First-principles data

crystal	space group	case	theory	remark	result	experiment
CuCo₆Ti₅	#71	(001) slab, 12.1 Å slab	HSE06	-	calculated bandgap energy 0.0 eV	-
GaB3N3P	P3m1	(11-20) surface, 7.2 Å film	r²SCAN	-	surface formation energy 0.0 J/m^2	-
Ti3WAl2	P4/mmm	-	PBEsol+DMFT	-	highest long-lived on-site d-electron moment in the paramagnetic (PM) phase 0.271 μ_B; largest instantaneous d-electron local moment 1.675 μ_B	-
In₃NPSb	#8	neutral vacant antimony site (site 2 of 2), 36-atom simulation cell	r²SCAN	-	average outward breathing displacement of the defect's nearest neighbours -0.402 angstrom; displacement d_max of the most displaced host atom 0.908 angstrom	-
InZn₄Ag	#216	gallium-for-zinc substitution, 1 of 16 replaced	PET-OMAD-S (machine-learned potential)	-	ΔE_sub 0.5 eV	-
ordered Cd₀.₈₇₅Zn₀.₁₂₅Se₀.₆₂₅Te₀.₃₇₅	#6	chlorine-for-selenium substitution (site 2 of 5), 1 of 10 replaced	r2SCAN+rVV10	doubtful: it includes the strain energy of another functional's geometry	ΔE_sub 0.6 eV	-
Zn₈PdCa₃	#12	sodium-for-calcium substitution (16-fold site), 1 of 9 replaced	HSE06	-	mean density of states in a window of roughly ±0.4 eV centred on E_F 0.350 states/eV per atom	-
2H-NbS₂	#194	selenium-for-sulfur substitution, 1 of 16 replaced	SevenNet-l3i5 (machine-learned potential)	doubtful: it includes the strain energy of another functional's geometry	ΔE_sub 0.3 eV	-
Cu₂GdSi₂	#139	-	MACE-MPA-0 (machine-learned potential)	-	mean atomic volume 16 A^3/atom	volume = 15.37 Å³/atom (diffraction)
Ni₃CoFe	#107	(100) slab, 6.1 Å slab	HSE06	doubtful: the cells may be in different spin or electronic states, so their differences needn't come from the stated change	mean density of states in a window of roughly ±0.2 eV centred on E_F 0.269 states/eV per atom; DOS spin polarization near E_F -23.44 %	-
Sn₆Nb₆Sr	#191	neutral vacant niobium site, 26-atom simulation cell	r²SCAN	-	mean density of states in a window of roughly ±0.4 eV centred on E_F 0.646 states/eV per atom	-
Cd2Hg2SeTe2S	Cm	-	Stillinger-Weber (force field)	-	K_0 48 GPa	-
Mo3Ni2N	P4132	neutral Ni vacancy, 24-atom cell, from the pure elements	SevenNet-0 (machine-learned potential)	-	ΔE_f 1.7 eV	-
PtCs₂F₄Cl₂	#139	(100) slab, 3.5 Å slab	HSE06	-	calculated E_g (direct) 3.954 eV	-
In5PAs2Sb2	Imm2	(100) surface, 4.4 Å film	HISS+SOC	-	calculated bandgap energy 2.2 eV	-
ordered In₀.₇₅Ga₀.₂₅Se	#221	-	HSE06	-	mean density of states in a window of roughly ±0.4 eV centred on E_F 0.360 states/eV per atom; maximum phonon frequency at Γ (simulation cell) 142.0 cm⁻¹	-
perovskite ScGdO₃	-	-	r²SCAN	-	total magnetic moment per atom 1.4 μB per atom	-
Co₃Ru₂	#71	-	HISS	-	total magnetic moment per atom 1.3 μB per atom	-
AlPtW₃Mo₂Ti	#1	-	MACE-MPA-0 (machine-learned potential)	-	K_0 270 GPa	-
ordered Sc₂Al₀.₅In₀.₅Se	#10	-	r²SCAN	-	mean atomic volume 22 A^3/atom	-
TaKN₂	#122	(110) slab, 4.1 Å slab	r²SCAN	-	surface formation energy 1.8 J/m^2	-
Al₆TaTi₅	#65	neutral vacant titanium site (next to 8 Al and 4 Ti), 36-atom simulation cell	optB88-vdW	-	mean density of states in a window of roughly ±0.4 eV centred on E_F 0.805 states/eV per atom	-
ordered Mg₀.₄Cd₀.₆S₀.₂Se₀.₈	#160	(112̄0) slab, 4.2 Å slab	LDA	-	conduction band minimum below the vacuum level 3.6 eV	-
Pd₂Co₃	#194	-	HSE06	-	mean density of states in a window of roughly ±0.4 eV centred on E_F 0.368 states/eV per atom; DOS spin polarization near E_F -35.80 %; largest local magnetic moment (spin contribution) 2.264 μ_B	-
PbSrSe₂	#123	(110) slab, 18.4 Å slab	HSE06	-	calculated E_g (direct) 1.667 eV	-
MnMg₃O₄	#65	neutral vacant manganese site, 32-atom simulation cell	r²SCAN	-	total spin moment per cell 5 μ_B; largest local magnetic moment (spin contribution) 4.320 μ_B	-
NiLaO₃	#74	neutral interstitial lithium, 40-atom simulation cell	PBEsol	-	mean density of states in a window of roughly ±0.4 eV centred on E_F 0.363 states/eV per atom; total spin moment per cell 0.000 μ_B; largest local magnetic moment (spin contribution) 0.000 μ_B	-
ZrBaAs₂O₈	#147	germanium-for-arsenic substitution, 1 of 6 replaced	optB86b-vdW	-	total spin moment per cell 1 μ_B; largest local magnetic moment (spin contribution) 0.438 μ_B	-
In7Te10	R32	-	HSE06	-	calculated maximum bandgap in the neighbourhood of the Fermi energy 1.728 eV; calculated highest occupied to lowest unoccupied eigenvalue gap 1.728 eV	-
CsHSe	#2	-	HSE06	-	calculated maximum bandgap in the neighbourhood of the Fermi energy 3.771 eV; calculated highest occupied to lowest unoccupied eigenvalue gap 3.771 eV	-
ScAlO3	P21/m	-	mTASK	doubtful	hole effective mass m_h* harmonically averaged over directions 2.516 m₀	-
Sn₃AuNa₂	#194	tungsten-for-sodium substitution (6-fold site), 1 of 8 replaced	r²SCAN	-	lattice parameter along the a axis 9.737 angstrom; cell parameter along the c axis 7.617 angstrom; average nearest-neighbor distance at the 6-coordinate dopant site 2.830 angstrom; lattice volume change on a per-atom basis 0.860 %	-